First-principles data

## Mg17GaAl11 (space group No. 8)
MS2 results
ρ: 2.26 g/cm³
DOS at EF: 0.32 per eV per atom

## Hf2Zr2O (space group P4/mmm), interstitial F
DFT-r2SCAN results
binding energy for single-F insertion: 3.63 eV
volume occupied by a single inserted F atom: 4.3 Å3
difference in total cell magnetic moment (with minus without one interstitial F atom): 0.00 μ_B

## LaPt5 (space group No. 191)
DFT-r2SCAN results
V/N: 19 Å^3/atom
measured: volume = 18.42 Å³/atom (diffraction)

## Mg2CdSe3 (space group No. 9)
r²SCAN+rVV10 results
ρ: 4.11 g/cm³
energy relative to competing phases: 17 meV/atom
E_coh: 3.39 eV atom⁻¹

## KTaB2O6 (space group No. 31)
derived from HSE06+D3, and from the study of self-trapping (r²SCAN, with the carrier's self-interaction removed), with any spin-orbit correction results
calculated energy gap, corrected for any spin-orbit coupling, minus the depth of the self-trapped hole (STH) state measured from the VBM: 2.49 eV

## CoAl4 (space group No. 65)
DFT-r2SCAN results
average formation energy E_f for a vacancy set: 1.31 eV

## Li2Ba4Cd3As6 (space group No. 63)
DD-RSH-CAM with spin-orbit coupling results
calculated excess of the smallest direct bandgap over the fundamental bandgap at the DD-RSH-CAM level: 0.06 eV

## YAgCd2 (space group Cmcm)
r²SCAN+rVV10 results
surface energy of the most stable facet and termination: 1.03 J/m²

## Bi8CuAl7(BO3)16 (space group No. 1)
r²SCAN0 results
remark: the magnetic order is undecided
largest atomic magnetic moment: 1.11 μ_B
saturation magnetization: 0.02 T

## AgMgInSe3 (space group No. 8)
DFT-HSE06 results
calculated electronic band gap: 1.2 eV

## monoclinic copper germanium sulphide (space group No. 9)
DD-r²SCANH with spin-orbit coupling results
calculated electronic band gap: 0.9 eV
measured: band gap = 1.65 eV (powder, 295 K, quantum-efficiency edge)

## Y2Zr3Ge4 (space group No. 62), (001) slab
r²SCAN+rVV10 results
γ_surf: 1.8 J/m²

## TbAg4Cd (space group No. 216), (211) slab
DFT-r2SCAN results
γ_surf: 1.1 J/m²

## Mn2RuSi (space group No. 119)
DFT-r2SCAN results
net magnetization: 0.0 μB/atom

## GeSi2S6 (space group No. 122), (110) slab
r²SCAN+rVV10 results
remark: about 0.7 eV more on a face of like energy
ionisation potential from a semi-local functional: 6.79 eV
semilocal EA: 3.69 eV

## Y2Ir6B (space group No. 225), (110) slab
DFT-r2SCAN results
γ_surf: 2.4 J/m²